Computed values

r²SCAN predicts that LiScSe₂ in I-42d has a calculated band gap E_g of 2.71 eV.

r²SCAN gives calcium pyrosulfate in P2₁ a calculated density of 2.14 g/cm³, a formation energy ΔE_cp relative to the most competing phases of -3 meV atom⁻¹ and an energy of cohesion of 4.71 eV per atom.

r2SCAN+rVV10 gives Ba₂ZnSb₂ in Ibam an atomic volume of 35.5 A^3/atom. As measured, it has a volume of 35.37 Å³/atom (200 K, diffraction).

PBE gives CsAl₂I₅Cl₂ in Fdd2 an atomic volume of 84.8 A^3/atom.